Simulation summary

crystal, space group, case, theory, result, expt.
cubic Sr3Bi2Si3S12, Ia-3d, -, r²SCAN+rVV10, volume per atom 24.2 Å3/atom, -
trigonal Ta4Al2C3, P-3m1, -, r²SCAN, density 11.19 g/cm^3; energy above the lowest-energy combination of other phases 32 meV atom⁻¹; cohesive energy (E_coh) 7.41 eV atom⁻¹; total density of states (TDOS) at EF 0.19 per eV per atom, -
orthorhombic BaBeH2F2(211) surface, Pnma, -, r²SCAN, γ_surf 0.50 J/m2, -
Ca4N2F, R-3m, -, r²SCAN, E_f -1.68 eV atom⁻¹, -
tetragonal Cr5CoSi2, P-4m2, -, r²SCAN, volume per atom 11.3 Å3/atom, -
monoclinic Bi3ScTa12O36, Pm, -, r²SCANh, E_f -2.89 eV atom⁻¹, -
triclinic Sc4Hf3O12, P-1, -, HSE06, computed minimum direct energy gap 6.09 eV; computed fundamental gap including spin–orbit effects 6.01 eV, -
trigonal Ni2PtGa3, P-3m1, without spin polarization, r²SCAN, bulk modulus B 174 GPa, -
(NH4)8(ClO4)(IO4)7, P1, -, HSE06+D3, volume per atom 11.0 Å3/atom, -
Be9C3N2, P2/m, -, r²SCAN, bulk modulus B 206 GPa, -
orthorhombic Sc13Ge16, Cmcm, -, r²SCAN, density 5.27 g/cm^3; energy above the lowest-energy combination of other phases 30 meV atom⁻¹; cohesive energy (E_coh) 4.72 eV atom⁻¹; total density of states (TDOS) at EF 0.46 per eV per atom, -
monoclinic Cu2HgSiSe2S2, C2, -, r²SCAN+rVV10, modulus of elasticity in shear 27 GPa; Young modulus 73 GPa, -
triclinic MgCdPtO4, P1, -, HSE06, computed minimum direct energy gap 2.68 eV; computed fundamental gap including spin–orbit effects 2.61 eV, -
La3Ga3Ir2O12, Ia-3d, -, r²SCAN, computed Eg 1.91 eV, -
triclinic PtGeSbS4Cl3, P-1, Ga_Ge, "the study of a defect (r²SCAN+rVV10, along one configuration coordinate)", RT width of the acceptor PL band 0.39 eV; defect electron-phonon coupling strength (Huang-Rhys S) 18.1, -
orthorhombic BWO (Bi2WO6), Aea2, -, HSE06, volume per atom 14.1 Å3/atom, "Bi2WO6 (Pca21): volume 13.53 Å³/atom (296 K, diffraction)"